compound; symmetry; system; functional; remark; top zone-centre optical mode [cm⁻¹]; measured
TiSiO4; Cmmm; -; PBEsol; without LO-TO splitting; 849; -
TiSe₂ (titanium diselenide); -; 2D form, in-plane strain: +1.5%, biaxial; PBEsol; without LO-TO splitting; 299; -
tetragonal CuRu; #123; -; PBEsol; without LO-TO splitting; 258; -
ideal β-cristobalite silica; -; uniaxially strained by +2.4% along [111]; Vashishta (force field); without LO-TO splitting; 546; unstrained SiO2 (rutile (stishovite), P42/mnm): highest zone-centre phonon = 967 cm⁻¹ (Raman scattering)
orthorhombic MoWGeSi₃; #38; -; PET-OMat-S (machine-learned potential); without LO-TO splitting; 399; -
tetragonal AlB₂P₂As; #119; -; PET-OMAD-S (machine-learned potential); without LO-TO splitting; 687; -
tetragonal Al₂Co₂Ti; #139; -; EAM (force field); without LO-TO splitting; 297; -
cubic Fe₂Ni; #225; -; vdW-DF-C09; without LO-TO splitting; 234; -
monoclinic InSb₃Se₂Te₄; #8; -; PET-OMat-S+D3(BJ) (machine-learned potential); without LO-TO splitting; 175; -
monoclinic Ge₂Sb₂SeTe₄; #8; -; MACE-MPA-0 (machine-learned potential); without LO-TO splitting; 157; -
orthorhombic SnTiPb₂O₆; #25; -; MACE-MPA-0 (machine-learned potential); without LO-TO splitting; 701; -
hexagonal ScInO₃; #194; in the InGaO₃ lattice; PBEsol; without LO-TO splitting; 738; -
In4Ga3AlN8; P-4; -; GFN1-xTB (tight binding); without LO-TO splitting; 494; -
InGaAsSb; P3m1; -; PET-OMat-S (machine-learned potential); without LO-TO splitting; 225; -
hexagonal NbVC₂; #187; -; PET-OMat-S (machine-learned potential); without LO-TO splitting; 672; -
tetragonal Bi₄P; #139; -; PBE+D3; without LO-TO splitting; 94; -